Q: What does DFT-HSE06 give for MnAl5 (Amm2)?
A: The mean atomic volume is 14 Å3/atom.

Task: estimate the DFT-PBEsol result for TaIr2Cu (I4/mmm) (remark: without LO-TO splitting).
Answer: maximum zone-center phonon frequency (no LO-TO splitting) 205 1/cm

Task: estimate the DFT-HSE06 result for infinite-layer FeCaO<sub>2</sub> (P4/mmm).
Answer: magnetic moment per atom 1.0 μ_B/atom

Task: estimate the DFT-PBEsol result for CuAgPtHf (I-4m2).
Answer: incompressibility 178 GPa

Task: estimate the DFT-PBEsol result for Sc<sub>2</sub>Te<sub>2</sub>O<sub>6</sub>ClF (Pm).
Answer: mean atomic volume 17 Å3/atom

Task: estimate the DFT-r2SCAN result for Ta<sub>2</sub>Ba<sub>2</sub>O<sub>7</sub> (Imma) ([001], [010] shear strain component = +1.2%).
Answer: strain energy 0.670 meV per atom and shear stress component 1.207 GPa

Task: estimate the DFT-PBEsol result for RuV<sub>3</sub> (Pm-3n).
Answer: electronic density of states near the Fermi level (within about 0.2 eV) 0.800 states/eV per atom, polycrystalline shear modulus in the Voigt-Reuss-Hill approximation 94.87 GPa, Hill-averaged Young's modulus 251.9 GPa, single-crystal elastic constant C11 426.9 GPa, single-crystal elastic constant C12 152.0 GPa and single-crystal elastic constant C44 73.75 GPa

Q: What does HISS give for ordered CdS<sub>0.2</sub>Se<sub>0.8</sub> (I-4)?
A: The theoretical band gap is 2.0 eV.

Task: estimate the DFT (LDA) result for At<sub>2</sub>I (C2) (remark: doubtful).
Answer: m<sub>h</sub>* (harmonic average over directions) 0.357 m_0

Task: estimate the rev-vdW-DF2 result for GaAl<sub>2</sub>Co<sub>9</sub> (Immm).
Answer: electronic density of states near the Fermi level (within about 0.4 eV) 1.204 states/eV per atom, DOS spin polarization near E<sub>F</sub> -63.30 % and maximum spin magnetic moment on a single atom 1.623 Bohr magnetons

Q: What does DFT (LDA) give for Na<sub>3</sub>KH<sub>2</sub>O<sub>2</sub>Cl<sub>2</sub> (Pm) (remark: doubtful: it includes the strain energy of another functional's geometry)?
A: The enthalpy of formation is -1.7 eV/atom.

Task: estimate the DFT-PBEsol result for CuZn2Al (I-4m2).
Answer: enthalpy of formation 0.0 eV/atom

Q: What does evGW0@PBEsol give for RbI<sub>2</sub> (I4/mmm)?
A: The theoretical minimum direct band gap is 4.001 eV.

Task: estimate the DFT-PBEsol result for Sr2Ni2In5Sn (C2).
Answer: electronic density of states near the Fermi level (within about 0.4 eV) 0.507 states/eV per atom, polycrystalline shear modulus in the Voigt-Reuss-Hill approximation 22.93 GPa, Hill-averaged Young's modulus 60.97 GPa, frequency of the highest optical mode at Γ in the computed cell 230.0 1/cm, ν (Hill average) 0.329 and speed of sound (longitudinal, polycrystalline) 3.616 km s⁻¹

Q: What does DFT-r2SCAN give for InAsO<sub>4</sub> (Cmmm)?
A: The electron effective mass is 0.20 m_0.

Task: estimate the DFT-PBEsol result for Zn<sub>2</sub>Sn<sub>2</sub>AsBiSb<sub>2</sub> (C2).
Answer: mean atomic volume 30 Å3/atom

Experimentally, NiB (Cmcm) has a volume of 8.02 Å³/atom (diffraction).
Q: What does HISS give for NiB (P6<sub>3</sub>/mmc)?
A: The mean atomic volume is 8 Å3/atom.

Task: estimate the DFT-HSE06 result for La<sub>6</sub>Sb<sub>2</sub>Se<sub>3</sub>S (C2).
Answer: mean atomic volume 30 Å3/atom

Task: estimate the DFT-HSE06 result for Zn<sub>3</sub>PbTe<sub>2</sub>Se<sub>2</sub> (Cmm2).
Answer: enthalpy of formation -0.6 eV/atom

Task: estimate the SCAN result for W<sub>3</sub>Mo<sub>2</sub>Ta (P4/mmm).
Answer: mean atomic volume 16 Å3/atom

Q: What does PET-OMat-S+D3(BJ) (machine-learned potential) give for β-SeO<sub>2</sub> ((001)-plane biaxial strain: -1.6%)?
A: The lowest optical phonon frequency at Γ (imaginary shown as negative) is 35.90 1/cm.

Task: estimate the DFT-HSE06 result for SrO<sub>2</sub> (Cmcm) (+2.25% uniaxial strain parallel to [001]).
Answer: theoretical band gap 4.4 eV

Task: estimate the DFT-PBEsol result for LaAu2Al (R-3m).
Answer: single-crystal elastic constant C13 77.48 GPa, single-crystal elastic constant C33 98.37 GPa, single-crystal elastic constant C44 26.30 GPa, ν (Hill average) 0.366, speed of sound (longitudinal, polycrystalline) 3.502 km s⁻¹ and speed of sound (shear waves, polycrystal) 1.612 km s⁻¹

Q: What does DFT-r2SCAN give for CuF<sub>3</sub> (P6<sub>3</sub>22) ((10-10)-plane biaxial strain: -2%)?
A: The lowest optical phonon frequency at Γ (imaginary shown as negative) is 167.4 1/cm.